[r2SCAN+U] monoclinic potassium vanadium oxide (K3V7O16) (No. 8): formation energy from the elements = -2.41 eV per atom
[r2SCAN+rVV10] SrHgCdF6 (Imm2): computed energy gap = 3.13 eV
[DFT-PBE] tetragonal magnesium manganese telluride (MgMnTe2) (No. 122): net spin moment = 0.00 μB/atom
[DFT-r2SCAN] hexagonal samarium vanadium oxide (SmVO4) (No. 180): average volume per atom = 16.6 Å³ per atom; vs experiment: SmVO4 (I41/amd): volume 13.89 Å³/atom (diffraction)